Calculated properties

Formula, Space group, Functional, Volume [Å³/atom], experiment
Ge₃STe₂, Cm, DFT-PBEsol, 23.7, -
InBP2, P3m1, SevenNet-0 (machine-learned potential), 17.5, -
In2NP, P3m1, DFT-PBEsol, 20.2, -
NiFe, C2/m, DFT-PBEsol, 10.8, NiFe (P4/mmm): volume = 11.49 Å³/atom (diffraction)
MgZnI4, P2/m, rev-vdW-DF2, 33.1, -
YSc2N3, I4/mmm, AM05, 12.4, -
rutile GeO₂, P4₂/mnm, rigid-ion Morse (force field), 9.4, volume = 9.21 Å³/atom (diffraction)
1T-PdSe₂, -, DFT-PBEsol, 19.2, PdSe2 (Pbca): volume = 21.20 Å³/atom (diffraction)
KNa₂Au₃Sb₂, R3m, DFT-PBE, 28.9, -
SrTa₂NbC₆, Cm, PET-MAD-S 1.6 (machine-learned potential), 12.5, -
ZrS2, P21/c, DFT-PBEsol, 19.8, -
SnGeBi₄Te₈, Cm, PBE+D3(BJ), 32.3, -